| crystal | symmetry | system | theory | remark | result | measured |
|---|---|---|---|---|---|---|
| Li₄NbO₄ | I4/m | - | PBEsol | - | a-axis lattice constant 7.634 Å; c-axis lattice parameter 3.257 Å; mass density 3.231 g/cc; average nearest-neighbor distance 1.924 Å; shortest O–neighbor distance in the first coordination shell 1.922 Å; distance from O to its farthest first-shell neighbor 2.044 Å | - |
| CSi11 | R3 | - | LDA | - | C33 249.6 GPa; C44 54.18 GPa | - |
| BiCsO₆Zr₂ | P4/mmm | - | rSCAN | doubtful | reciprocal of the direction-averaged inverse hole effective mass 1.931 m₀ | - |
| BaNi₂O₈P₂ | R3̄ | biaxial ε∥ = +1.5%, (101̄0) plane | SevenNet-0 (machine-learned potential) | - | atomic volume 12.8 Å³/atom | unstrained BaNi2O8P2 (R-3): volume 11.91 Å³/atom (diffraction) |
| wurtzite ZnS | P63mc | started as wurtzite | HSE06 | - | computed smallest valence-to-conduction band gap at the same k-point 3.304 eV | band gap 3.91 eV (2H, 2 K, gap at Gamma) |
| Hf3Si3N8 | C2 | - | r2SCAN | - | a-axis lattice constant 9.278 Å; lattice parameter b 7.335 Å; c-axis lattice parameter 6.596 Å; mass density 7.485 g/cc; average nearest-neighbor distance 1.793 Å; lattice parameter β (conventional cell) 133.7 deg | - |
| B1 CNb | - | - | PBEsol | - | formation energy per atom -0.64 eV atom⁻¹ | formation enthalpy -138.1 kJ/mol (cubic, 298 K) |
| Ga3AlN4 | Amm2 | +2% uniaxial strain along [010] | GW (G0W0@PBE) | - | computed energy gap 3.26 eV | Al0.25Ga0.75N (alloy): optical gap 4.2 eV (film, nanostructure, 10 K, approximate absorption edge, waveguide layer in GaN quantum dot heterostructure, photoluminescence excitation) |
| GaAlNP | P3m1 | +3% uniaxial strain along [0001], other dimensions held | r2SCAN | - | computed energy gap 0.00 eV | - |
| MoP | P6₃/mmc | uniaxially strained by +1.5% along [11̄00] | PBEsol | - | atomic volume 14.3 Å³/atom | unstrained MoP (P-6m2): volume 14.35 Å³/atom (diffraction) |
| LiSb | P4/mmm | - | PET-OMAD-S (machine-learned potential) | - | atomic volume 21.0 Å³/atom | - |
| Te₂Ti | - | sheet | r2SCAN | - | work function 4.98 eV | - |
| AgGaO₂ | P3m1 | - | SevenNet-l3i5 (machine-learned potential) | - | atomic volume 13.9 Å³/atom | AgGaO2 (Pna21): volume 13.59 Å³/atom (293 K, diffraction) |
| GaIn₃S₂Se₂ | P3m1 | -3% (0001) biaxial strain, out-of-plane dimension fixed | PBEsol+D3(BJ) | - | electron band mass 0.12 m₀ | - |
| As | Im-3m | - | PET-OMat-S (machine-learned potential) | doubtful: it includes the strain energy of another functional's geometry | relative energy vs. the Pm3̄m polymorph 342.9 meV/atom | - |
| hcp In | P6₃/mmc | - | SevenNet-l3i5 (machine-learned potential) | doubtful: it relaxed to a cell whose proportions differ from the given one's by over 8% | energy relative to bcc -7.75 meV/atom | - |
| Pb4SSeTe2 | C2/m | +0.75% uniaxial strain along [100] | rev-vdW-DF2 | - | atomic volume 32.5 Å³/atom | - |
| wurtzite InN | P63mc | +1.5% biaxial strain in the (0001) plane, other dimensions held | PBE+D3(BJ) | doubtful: so small a gap may close between the k-points | computed energy gap 0.02 eV | unstrained InN (P63mc): band gap 0.7 eV (photoluminescence) |
| AlBN2 | P-3m1 | - | HSE06 | - | computed smallest valence-to-conduction band gap at the same k-point 3.446 eV | - |
| GeO₈Si₃ | P2/m | -2.4% strain along [100], no Poisson relaxation | PBEsol | - | electron band mass 0.48 m₀ | - |
| GeSi | Pmma | - | SevenNet-l3i5 (machine-learned potential) | - | atomic volume 21.9 Å³/atom | - |
| CN₃Ta₂Ti₂ | Cm | - | LAK | - | DOS within ~0.2 eV of EF 0.469 states/eV per atom | - |
| As₂GaIn | Pmm2 | - | r2SCAN | - | computed energy gap 0.29 eV | Ga0.5In0.5As (alloy, F-43m): band gap 0.81 eV |
| α-N₄Si₃ | - | - | PBE+D3 | doubtful: it includes the strain energy of another functional's geometry | formation energy per atom -1.18 eV atom⁻¹ | formation enthalpy -828.7 kJ/mol (powder, 298.15 K, fluorine combustion calorimetry) |
| HfSi₂V | Pmmm | - | PET-MAD-S 1.6 (machine-learned potential) | - | formation energy per atom -0.29 eV atom⁻¹ | - |
| GaIn₃N₄ | P4̄3m | - | PET-OMat-S (machine-learned potential) | - | atomic volume 14.9 Å³/atom | - |
| Ge₂PbSeTe₂ | P3m1 | - | PBEsol | - | mass density 7.067 g/cc; average nearest-neighbor distance 2.891 Å; a-axis lattice constant 4.204 Å; c-axis lattice parameter 10.54 Å; mean distance between the lead site and the 3 closest atoms 2.930 Å | - |
| Al₃As₂Sb | P3m1 | biaxial ε∥ = +0.5%, (0001) plane | SevenNet-0+D3(BJ) (machine-learned potential) | - | E_strain 0.442 meV/atom; direction-averaged in-plane stress σip (positive for tension) 0.564 GPa | - |
| Ga₂MnTi | Cmmm | biaxial ε∥ = +2.25%, (001) plane | LDA | - | DOS within ~0.2 eV of EF 0.732 states/eV per atom; spin polarisation of the electronic states near the Fermi level 8.82 %; maximum local spin moment 2.354 μ_B | - |
| S₄Se₂W₃ | - | sheet | HSE06 | - | computed energy gap 2.21 eV | - |
| O₅TaV | P2₁/m | biaxial ε∥ = +1%, (100) plane | PBE | - | atomic volume 13.4 Å³/atom | unstrained O5TaV (Pnma): volume 16.19 Å³/atom (diffraction) |
| AlGaIn₂Se₆ | P1 | - | MACE-MPA-0 (machine-learned potential) | - | formation energy per atom -0.63 eV atom⁻¹ | - |